DFT results

We ran B3LYP on RbCdScN2 [P-4m2] and found that its calculated lowest direct band-gap energy E_dir is 2.545 eV. We ran PBEsol on Pd7Se2 [P2_1/c] (-2.4% biaxial strain in the (010) plane) and found that its calculated band gap is 0.00 eV. When C [Ia-3] is calculated with SevenNet-l3i5+D3(BJ) (machine-learned potential), the V/N is 5.5 A^3/atom. As measured, C (Fd-3m) has a volume of 5.67 Å³/atom (303 K, diffraction). We ran rev-vdW-DF2 on WMoO6 [P2_1/m] (+3% biaxial strain in the (001) plane) and found that its calculated lowest direct band-gap energy E_dir is 2.513 eV. When Eu2OSe [R-3m] is calculated with PBE, the Fermi velocity averaged over the Fermi surface is 1.330 10⁵ m/s and the maximum local spin moment is 6.587 Bohr magnetons. We ran r²SCAN on Zr4TiC2N3 [I4/mmm] and found that its enthalpy of formation is -1.61 eV atom⁻¹. When InAlCO [P3m1] (+2.4% biaxial strain in the (0001) plane) is calculated with PET-OMAD-S (machine-learned potential), the strain-induced change in total energy is 10.10 meV atom⁻¹ and the avg. in-plane stress (+ = tension) is 4.720 GPa. We ran SevenNet-l3i5 (machine-learned potential) on NdPdBi [F-43m] (remark: not the ground state) and found that its V/N is 27.0 A^3/atom. We ran PBE+D3(BJ) on WS2 [P6_3/mmc] (+2.4% biaxial strain in the (0001) plane) and found that its wavenumber of the lowest-lying optical phonon at the Brillouin zone centre (negative if imaginary) is 28.36 cm-1 and its direction-averaged optical dielectric constant is 11.94. In experiments on unstrained WS2 (3R, R3m), the electronic permittivity is 19 (in the basal plane, 298 K, derived from reflectance at 0.83 um). When BaSrTi2O6 [Fm-3m] (+1% biaxial strain in the (111) plane) is calculated with rigid-ion Morse (force field), the V/N is 12.7 A^3/atom. When 4H-SiC (-1.5% biaxial strain in the (0001) plane) is calculated with GW (G₀W₀@PBE), the calculated lowest direct band-gap energy E_dir is 4.230 eV. Experimentally, unstrained SiC (3C, F-43m) has a smallest direct gap of 6.0 eV (298 K). We ran PBE on RuBiFe2O6 [R3] (at 3 GPa) and found that its lattice constant a is 5.326 Å, its unit-cell parameter c is 14.15 Å, its mass density is 7.417 g cm⁻³, its avg. NN distance rNN is 1.991 Å and its ⟨dNN⟩ (Ru site, 6-fold coordination) is 2.038 Å. When YAl3B2N6 [P3m1] is calculated with PBE, the mass density is 3.741 g cm⁻³, the avg. NN distance rNN is 1.768 Å, the lattice constant a is 3.058 Å, the unit-cell parameter c is 15.10 Å and the ⟨dNN⟩ (Y site, 4-fold coordination) is 2.151 Å. We ran PBEsol on Ca4Bi2O [I4/mmm] (-3% uniaxial strain along [001]) and found that its calculated lowest direct band-gap energy E_dir is 1.033 eV. When MgSc2GeO6 [P4/mmm] is calculated with PBEsol, the mass density is 4.618 g cm⁻³, the avg. NN distance rNN is 1.951 Å, the lattice constant a is 3.695 Å, the unit-cell parameter c is 7.450 Å and the ⟨dNN⟩ (Sc site, 12-fold coordination) is 2.632 Å. When CoNiSnSi [P4mm] (-1.5% biaxial strain in the (001) plane) is calculated with PBE, the V/N is 14.4 A^3/atom. We ran PET-OMat-S (machine-learned potential) on MnFe3 [P4/mmm] (+1% biaxial strain in the (100) plane) and found that its V/N is 11.3 A^3/atom. When LaPbAlTiO6 [F-43m] is calculated with r²SCAN, the enthalpy of formation is -3.05 eV atom⁻¹. We ran PBEsol on Mg2CdZnO4 [P4/mmm] (-2% biaxial strain in the (110) plane) and found that its lattice constant a is 4.394 Å, its unit-cell parameter c is 4.314 Å, its mass density is 5.792 g cm⁻³, its avg. NN distance rNN is 2.157 Å, its minimum first-shell coordination distance d_min of Mg is 2.157 Å and its longest Mg–neighbour distance in the first coordination sphere is 2.197 Å. We ran MACE-MPA-0+D3(BJ) (machine-learned potential) on an isolated sheet of Si3C5 (-0.8% biaxial strain in its plane) and found that its strain-induced change in total energy is 1.769 meV atom⁻¹ and its mean normal membrane stress (tension positive) is -1.961 N/m. When ScTaO4 [P-4m2] is calculated with PBE, the wavenumber of the lowest-lying optical phonon at the Brillouin zone centre (negative if imaginary) is -131.3 cm-1. We ran revPBE on brannerite-type CdV2O6 [C2/m] (+1% biaxial strain in the (010) plane) and found that its direction-averaged hole mass mh (harmonic mean) is 1.166 m_0. When Ge4Si [Imma] (-3% biaxial strain in the (010) plane, other dimensions held) is calculated with PBEsol, the strain-induced change in total energy is 24.78 meV atom⁻¹ and the avg. in-plane stress (+ = tension) is -6.337 GPa. When ZB InP (+1% biaxial strain in the (001) plane) is calculated with GW (G₀W₀@PBE), the calculated band gap is 0.78 eV. As measured, unstrained InP (zincblende, F-43m) has a band gap of 1.34 eV (300 K, direct).